First-principles data

We ran r²SCAN on a sheet of MoS2 (-1.6% biaxial strain in its plane) and found that its strain-induced change in total energy is 9.060 meV atom⁻¹ and its mean normal membrane stress (tension positive) is -2.998 N/m.
When tetragonal Ca2O6ScTa (I4/m) is calculated with GGA-PBE (remark: doubtful), the electron effective mass is 0.91 m0.
When Nd2ZnTiO6 (P4/mmm) (at 5 GPa) is calculated with MACE-MPA-0 (machine-learned potential), the average volume per atom is 12 Å3/atom.
When Pt3CoGeSi3 (Pm) (-1% biaxial strain in the (001) plane) is calculated with rev-vdW-DF2, the electronic DOS in a window of about ±0.2 eV centered on the Fermi energy is 0.291 states/eV per atom.
When rhombohedral ordered K0.5Li0.5BiO3 (R32) (at p = 12 GPa) is calculated with GGA-PBEsol, the unit-cell edge length a is 5.577 angstrom, the unit-cell parameter c is 13.74 angstrom, the density ρ is 7.536 g cm⁻³, the average distance from each atom to its closest neighbor is 2.068 angstrom, the shortest K nearest-neighbour distance is 2.376 angstrom and the maximum first-shell bond length around potassium is 2.376 angstrom.
We ran rVV10 on tetragonal O2PbZn (P4mm) and found that its computed lowest direct band-gap energy E_dir is 1.743 eV.
When MnVNP (Cc) (-0.8% biaxial strain in the (001) plane) is calculated with GGA-PBEsol, the maximum first-shell bond length around vanadium is 2.103 angstrom and the lattice strain Δd/d_0 of the (001) planes is 0.752 %.
When trigonal ordered Sn0.125Si0.875C (P3m1) is calculated with LDA, the hole effective mass (harmonic mean over directions) is 0.600 m0.
We ran GGA-PBEsol on orthorhombic MoRe3 (Pmm2) and found that its electronic DOS in a window of about ±0.2 eV centered on the Fermi energy is 1.036 states/eV per atom, its Fermi-surface average of v_F is 4.098 10⁵ m/s, its isotropic shear modulus μ (Hill approximation) is 123.0 GPa, its aggregate Young's modulus Y (VRH) is 331.5 GPa, its Poisson's ratio (Voigt–Reuss–Hill average) is 0.347 and its polycrystalline longitudinal elastic wave velocity v_l is 5.351 km s⁻¹.
When MgZn3Se4 (Cm) is calculated with SCAN, the electron effective mass is 0.14 m0.
We ran MACE-MPA-0+D3(BJ) (machine-learned potential) on cubic Br6Cs2PbSn (Fm-3m) (uniaxially strained by +1.6% along [001], zero transverse strain) and found that its strain-induced change in total energy is 1.454 meV atom⁻¹ and its σ (uniaxial, tension positive) is 0.699 GPa.
When cubic ordered PbHf0.5Ti0.5O3 (Fm-3m) (+2.4% axial strain in the [110] direction) is calculated with r²SCAN, the average volume per atom is 13 Å3/atom.
When orthorhombic AuCoSn8 (C222) (-1% axial strain in the [100] direction) is calculated with GGA-PBE, the electronic DOS in a window of about ±0.2 eV centered on the Fermi energy is 0.434 states/eV per atom, the strain-induced change in total energy is 0.679 meV atom⁻¹ and the σ (uniaxial, tension positive) is -0.841 GPa.
We ran SevenNet-l3i5 (machine-learned potential) on tetragonal Ru2TaTi (P4/mmm) (+1% axial strain in the [001] direction) and found that its average volume per atom is 15 Å3/atom.
When tetragonal ordered PbZr0.5Ti0.5O3 (P4mm) is calculated with GGA-PBE (remark: doubtful), the unit-cell parameter c is 8.910 angstrom.
We ran SevenNet-l3i5 (machine-learned potential) on cubic Ba2O6TaTi (Fm-3m) and found that its lowest q = 0 optical phonon frequency ν_opt (minus sign if imaginary) is 110.1 1/cm.
We ran HSE06@PBE on orthorhombic Ga2InP3 (Imm2) (biaxial ε_∥ = +2%, (001) plane) and found that its computed E_gap is 1.9 eV.
We ran GGA-PBEsol on orthorhombic MgO5Zr2 (Cmcm) (biaxial ε_∥ = -0.75%, (001) plane) and found that its unit-cell edge length a is 3.935 angstrom, its unit-cell edge length b is 10.28 angstrom, its unit-cell parameter c is 10.48 angstrom, its density ρ is 4.492 g cm⁻³, its average distance from each atom to its closest neighbor is 2.016 angstrom and its shortest Mg nearest-neighbour distance is 2.003 angstrom.
We ran r²SCAN on cubic tungsten monophosphide (Fm-3m) (at p = 2.5 GPa) (remark: doubtful) and found that its Fermi-surface average of v_F is 5.048 10⁵ m/s.
We ran GGA-PBE on cubic CCo3Pb (Pm-3m) and found that its elastic stiffness coefficient c44 is 66.56 GPa, its maximum local spin moment is 0.742 Bohr magnetons, its Poisson's ratio (Voigt–Reuss–Hill average) is 0.318, its polycrystalline longitudinal elastic wave velocity v_l is 5.040 km s⁻¹, its transverse elastic wave velocity in the polycrystal is 2.605 km s⁻¹ and its Debye temperature derived from elastic moduli is 380.7 K.
We ran PET-OMAD-S (machine-learned potential) on orthorhombic CuK2Sb (Cmcm) and found that its lowest q = 0 optical phonon frequency ν_opt (minus sign if imaginary) is -32.38 1/cm.
When orthorhombic ordered Zr0.5Ti0.5H (Pmmm) (+3% axial strain in the [010] direction) is calculated with GGA-PBEsol, the average volume per atom is 11 Å3/atom.
We ran GGA-PBEsol on orthorhombic Fe2O6SrZr (Imm2) (+1% biaxial strain parallel to (001), zero out-of-plane strain) and found that its average distance from each atom to its closest neighbor is 1.993 angstrom, its shortest Fe nearest-neighbour distance is 1.873 angstrom and its maximum first-shell bond length around iron is 2.103 angstrom.
When tetragonal Fe7N2Ni (P4/mmm) is calculated with vdW-DF-cx, the electronic DOS in a window of about ±0.2 eV centered on the Fermi energy is 1.016 states/eV per atom, the near-E_F spin polarization is -45.88 % and the maximum local spin moment is 2.912 Bohr magnetons.
When hexagonal In2PSbSr (P63mc) (at the lattice parameters of CaIn2SbP) is calculated with MACE-MPA-0 (machine-learned potential), the isotropic shear modulus μ (Hill approximation) is 20.28 GPa, the aggregate Young's modulus Y (VRH) is 53.74 GPa, the elastic stiffness coefficient c11 is 75.23 GPa, the elastic stiffness coefficient c12 is 34.11 GPa, the elastic stiffness coefficient c13 is 42.53 GPa and the elastic stiffness coefficient c33 is 72.92 GPa.
We ran WC on monoclinic ordered Zr0.5Ti0.5NiSi2 (Pm) (biaxial ε_∥ = +3%, (010) plane) and found that its electronic DOS in a window of about ±0.2 eV centered on the Fermi energy is 0.350 states/eV per atom.
When tetragonal AgIO4 (I-42m) is calculated with vdW-DF, the average volume per atom is 18 Å3/atom. Experimentally, AgIO4 (I41/a) has a volume of 14.51 Å³/atom (diffraction).
We ran HSE06@PBE on orthorhombic bismuth antimonate (Cmmm) (+1.6% axial strain in the [001] direction) and found that its computed lowest direct band-gap energy E_dir is 3.147 eV.
When trigonal AuCuSn2 (P-3m1) (biaxial ε_∥ = +1.5%, (0001) plane) is calculated with PET-OMat-S (machine-learned potential), the average volume per atom is 22 Å3/atom.
When Cs2HgPBr6 (P4/mmm) is calculated with SevenNet-l3i5 (machine-learned potential), the lowest q = 0 optical phonon frequency ν_opt (minus sign if imaginary) is -221.2 1/cm.
We ran mBJ on monoclinic GeO6Ti2 (C2) (remark: doubtful) and found that its hole effective mass (harmonic mean over directions) is 3.663 m0.
We ran PBE+D3(BJ) on Ga2SeS (P63mc) (+1.5% biaxial strain in the (0001) plane) (remark: doubtful) and found that its total (electronic + ionic) dielectric constant is 10.